- MgTe [R3m]: TM volume per atom 33.2 Å³ per atom; vs expt.: MgTe (P63mc): volume 32.42 Å³/atom (diffraction)
- Fe2Co [No. 164], (0001)-plane biaxial strain: +3%, cell clamped out of plane: r2SCAN calculated E_g 0.00 eV
- ordered GaP0.8Sb0.2 [No. 160], at 4.5 GPa: r2SCAN relative volume variation -5.038 %
- Ca3AuIn2 [No. 123]: HSE06 mean density of states in a window of roughly ±0.4 eV centred on E_F 0.433 states/eV per atom
- MnAgZnIn [No. 99]: LDA (remark: doubtful) mean density of states in a window of roughly ±0.2 eV centred on E_F 0.500 states/eV per atom, degree of spin polarisation around E_F -41.52 %
- In2GaAlN4 [No. 111]: r2SCAN calculated smallest direct gap 1.172 eV
- Ti2AlN [No. 194], uniaxial strain ε = -2% along [1-100]: PBEsol+DMFT largest paramagnetic-state d-shell local moment at long times 0.109 μB, max. d-shell μ_inst 1.552 μB, quasiparticle mass enhancement 1/Z 1.160
- TaNiCu2 [No. 123]: PBEsol ρλ figure of merit for basal-plane transport 7.819 10⁻¹⁶ Ω m², out-of-plane (c-axis) ρλ product 15.89 10⁻¹⁶ Ω m²
- ScInAlN3 [No. 156], at 2 GPa: HSE06+BSE n(589 nm) with excitonic effects 2.784
- Hf3RuIn2 [No. 123]: vdW-DF2 volume per atom 21.9 Å³ per atom
- Sr3Ca2ZnN3Cl3 [No. 8]: PBEsol average high-frequency dielectric constant 4.953, directionally averaged long-wavelength refractive index 2.225
- gold(III) phosphate [No. 82]: MACE-MPA-0 (machine-learned potential) bulk modulus B_0 51 GPa